Calculated properties

compound, space group, case, experimental value, functional, remark, result
Au6 Bi1 In3 Sb2, P1, -, -, rev-vdW-DF2, -, density of states within about 0.4 eV of the Fermi energy 0.392 states/eV per atom
Ga1 La1 Zn1, Imm2, -, -, PET-OMat-S (machine-learned potential), without LO-TO splitting, highest optical phonon frequency at Γ 183 cm⁻¹
B1 Nb2, R3m, -, -, SevenNet-l3i5 (machine-learned potential), -, atomic volume 14.2 Å^3/atom
In3GaP3As, Pmm2, -, -, DFT-r2SCAN, -, formation enthalpy -0.39 eV atom⁻¹
Cu4 Ga1 Y1, Cmmm, -, -, PET-OMAD-S (machine-learned potential), -, atomic volume 14.7 Å^3/atom
Ta3TiVN5, P3m1, -, -, DFT-r2SCAN, -, formation enthalpy -1.36 eV atom⁻¹
Au3 Fr1 S2, P-3m1, -, -, HSE06+BSE, -, BSE refractive index at 589 nm 2.668
Al1 Co1 Mn2, F-43m, [001] axis strained uniaxially by -0.5%, -, MACE-MPA-0 (machine-learned potential), -, strain energy 0.101 meV per atom; uniaxial normal stress (compression negative) -0.564 GPa
Au2 Ba1 P4, I4/mmm, -, "Au2 Ba1 P4 (Fddd): volume = 22.54 Å³/atom (293 K, diffraction)", r²SCAN+SOC, -, atomic volume 21.6 Å^3/atom
N1 Zr3, R-3c, -, -, DFT-PBEsol, -, ρ(300 K) 54.6 micro-ohm cm
Ti2Ta3VC4, C2, -, -, DFT-HSE06, -, formation enthalpy -0.77 eV atom⁻¹
WMoGe4, Cmmm, -, -, OFR2, -, density of states within about 0.2 eV of the Fermi energy 0.233 states/eV per atom
fluorite CaF2, -, applied [001]–[110] shear of +1.12%, unstrained CaF2 (Fm-3m): band gap = 12.1 eV (bulk), HSEsol, -, computed band gap 9.30 eV
Cl2 F4 Hf1 K2, C2/m, -, -, PET-MAD-S 1.6 (machine-learned potential), -, compression modulus 22 GPa
Cd1 O1, R3m, [0001] axis strained uniaxially by +2%, "unstrained Cd1 O1 (Fm-3m): density = 8.15 g/cm³ (293 K, crystalline)", DFT-r2SCAN, -, unit-cell edge length a 3.590 angstrom; unit cell dimension c 26.40 angstrom; theoretical density 6.512 g/cm3; mean distance to the closest neighbouring atom 2.197 angstrom; shortest Cd nearest-neighbour distance 2.196 angstrom; longest Cd–X distance (X = first-shell neighbor) 2.210 angstrom
N1 P1 Se1, P32, -, -, AM05, -, one-third of the trace of the high-frequency dielectric tensor 7.258; directionally averaged long-wavelength refractive index 2.694; signed birefringence (n_ε − n_ω) -0.018